DFT results

Calculations on ZnInGaSe₂STe (space group P1) with PBEsol yield a lowest q = 0 optical phonon frequency ν_opt (minus sign if imaginary) of 62.88 1/cm. With HSE12, we obtain for TiZrTaSe6 (space group P3m1) (+0.75% biaxial strain in the (0001) plane) a DOS near EF (about ±0.2 eV) of 0.274 states/eV per atom. With PET-OMat-S (machine-learned potential), we obtain for tetragonal barium tungstate (pressure: 3 GPa) a mean atomic volume of 17 Å^3/atom. With r2SCAN, we obtain for Nb₃MoCN₂ (space group Imm2) a bulk resistivity at room temperature of 40 uOhm cm. Calculations on Sr2InSbO6 (space group C2/m) with TASK (remark: doubtful) yield a hole eff. mass (directional harmonic avg.) of 1.756 m0. Calculations on Be5Pt (space group F-43m) with r2SCAN (remark: without LO-TO splitting) yield a highest Γ-point phonon frequency of 895 1/cm. With r2SCAN+D3(BJ), we obtain for Pt3S4O2 (space group R3) a conduction-band effective mass of 0.57 m0. With PBEsol, we obtain for CsRbCa2Sb2 (space group P4mm) a zero-frequency electronic refractive index (directional average) of 2.517. Calculations on linzhiite (iron disilicide) (under biaxial strain of -2.4% in the (001) plane, other dimensions fixed) with HSE06 yield a calculated band gap of 0.0 eV. Experiment gives unstrained FeSi2 (Cmce) a band gap of 0.88 eV (thermal gap extrapolated to 0 K, intrinsic resistivity). Calculations on CsBiN (space group C2/m) ((010) plane strained biaxially by +2%) with AM05 yield a DOS near EF (about ±0.2 eV) of 0.627 states/eV per atom. With GW (G₀W₀@HSE06), we obtain for AlSeH (space group P1) a calculated band gap of 3.3 eV. Calculations on AgTaSe₃ (space group Cmcm) with PBEsol yield a lowest q = 0 optical phonon frequency ν_opt (minus sign if imaginary) of 22.31 1/cm. Calculations on Mo₂Ru (space group Fd-3m) with LDA yield a DOS near EF (about ±0.4 eV) of 0.750 states/eV per atom. Calculations on Na₃HgF₆ (space group R3) with optPBE-vdW (remark: doubtful: the average over energy may be far from the value at the Fermi level itself, and can even change the other way) yield a DOS near EF (about ±0.2 eV) of 1.038 states/eV per atom. With PBEsol, we obtain for HfTaSi (space group Fmmm) an isotropic Poisson ratio (VRH) of 0.228, a longitudinal acoustic velocity (polycrystalline average) of 5.229 km s⁻¹, a S-wave velocity of the polycrystalline material of 3.104 km s⁻¹ and a θD from elastic constants of 399.6 K. With LDA, we obtain for NiCu₃ (space group Pm-3m) a calculated band gap of 0.0 eV. In the lab, Cu0.75Ni0.25 (alloy, Fm-3m) shows a band gap of 0 eV (metallic, no gap). Calculations on FeNi₇ (space group Fm-3m) with r2SCAN yield a magnetic moment per atom of 1.0 μB/atom. With HSE06, we obtain for Tl4SbPBi2 (space group I-4) a ΔHf of 0.2 eV atom⁻¹. With r2SCAN, we obtain for Ti₄Ni₃Cu (space group Pmmm) a DOS near EF (about ±0.2 eV) of 1.261 states/eV per atom. With DD-RSH-CAM, we obtain for BaCdOPo (space group P6₃mc) (under biaxial strain of +2.25% in the (10-10) plane, other dimensions fixed) (remark: doubtful: the k-mesh, or the interpolation on it, may be too coarse) a calculated min. direct gap of 1.365 eV. Calculations on PdNi₂Al (space group P4/mmm) (-1% [001] uniaxial strain) with PBEsol yield a calculated band gap of 0.0 eV. Calculations on TiClI₃ (space group P6₃mc) (pressure: 1.5 GPa) with HSE06+D3 yield a volume strain εV of -16.89 %. Calculations on cadmium silicon arsenide (space group P-4m2) with PBEsol yield a lowest q = 0 optical phonon frequency ν_opt (minus sign if imaginary) of 44.09 1/cm, a mean κ_lat (T = 300 K) of 7.686 W/(m·K), a κL perpendicular to c at room temperature of 8.814 W/(m·K), a c-axis lattice thermal conductivity at room temperature of 5.429 W/(m·K) and a directionally averaged lattice thermal conductivity at room temperature without isotope scattering of 7.827 W/(m·K). With GLLB-SC, we obtain for fluorite-type strontium chloride (space group Fm-3m) a calculated band gap of 9.3 eV. When it is measured, the band gap is 7.5 eV. With PBEsol, we obtain for CsBe₂BO₃F₂ (space group R32) a crystal density of 3.374 g/cm³, a mean distance to the closest neighbouring atom of 1.625 angstrom, an a of 4.466 angstrom, a lattice parameter c of 21.18 angstrom and a mean Cs-site bond distance (CN = 6) of 2.950 angstrom. When CsBe2BO3F2 (R32) is measured, a = 4.439, c = 21.125 Å (single crystal). With PBEsol, we obtain for Pt4AgCu5 (space group Pmmm) a ΔHf of -0.1 eV atom⁻¹. With r2SCAN, we obtain for YInGe₂O₇ (space group C2) a static k value of 10. With rVV10, we obtain for ordered In₀.₅Ga₀.₅S₀.₇₅Se₀.₂₅ (space group Cm) a hole eff. mass (directional harmonic avg.) of 0.188 m0, a Hill shear modulus of 16.33 GPa, a modulus of elasticity (Hill average) of 41.73 GPa and an isotropic Poisson ratio (VRH) of 0.278. Calculations on InBiO₄ (space group P2/c) (under biaxial strain of +3% in the (001) plane, other dimensions fixed) with PET-OMAD-S (machine-learned potential) (remark: without LO-TO splitting) yield a highest Γ-point phonon frequency of 584 1/cm. With WC, we obtain for ordered Rb₀.₅Li₀.₅Br (space group Immm) a mean atomic volume of 31 Å^3/atom. In the lab, Rb0.5Li0.5Br (Cmcm) shows a volume of 31.56 Å³/atom (diffraction). Calculations on Al₂SSe₂ (space group Cm) with PBEsol yield a mean atomic volume of 23 Å^3/atom. Calculations on ordered Sr₀.₅Ca₀.₅Te (space group P4/mmm) with PET-OMat-S (machine-learned potential) yield a mean atomic volume of 36 Å^3/atom.